formula  symmetry  functional  remark  result  measured
K  Im-3m  PBEsol  -  VRH Poisson's ratio 0.343  Poisson's ratio 0.35 (bcc)
LaY3Se4  Pm-3m  r²SCAN  -  VRH Poisson's ratio 0.322  -
Cs4SnTe4  P-43m  PET-OMAD-S (machine-learned potential)  -  VRH Poisson's ratio 0.285; longitudinal acoustic velocity (polycrystalline average) 1.899 km/s; transverse sound velocity vt of the polycrystalline aggregate 1.042 km/s; θD from the mean sound velocity 94.50 K  -
rock-salt NaCl  Fm-3m  PBEsol  -  VRH Poisson's ratio 0.257; longitudinal acoustic velocity (polycrystalline average) 4.641 km/s; transverse sound velocity vt of the polycrystalline aggregate 2.654 km/s; θD from the mean sound velocity 313.9 K  Poisson's ratio 0.252 (rock salt, 295 K, Hill average of measured single-crystal constants, ultrasonic pulse), longitudinal speed of sound 4.555 km/s (rock salt, 298 K, Hill average of measured single-crystal constants, ultrasonic pulse), transverse speed of sound 2.61 km/s (Voigt-Reuss-Hill average of measured elastic constants), Debye temperature 280 K (halite)
MgZnSc4O8  F-43m  SevenNet-l3i5 (machine-learned potential)  -  VRH Poisson's ratio 0.293; longitudinal acoustic velocity (polycrystalline average) 7.745 km/s; transverse sound velocity vt of the polycrystalline aggregate 4.192 km/s; θD from the mean sound velocity 604.6 K  -
Cu3AgO2  R-3m  PBE  doubtful  VRH Poisson's ratio 0.437; longitudinal acoustic velocity (polycrystalline average) 3.679 km/s  -
L12 LaPb3  Pm-3m  r²SCAN  -  VRH Poisson's ratio 0.306; longitudinal acoustic velocity (polycrystalline average) 2.823 km/s; transverse sound velocity vt of the polycrystalline aggregate 1.491 km/s; θD from the mean sound velocity 159.5 K  -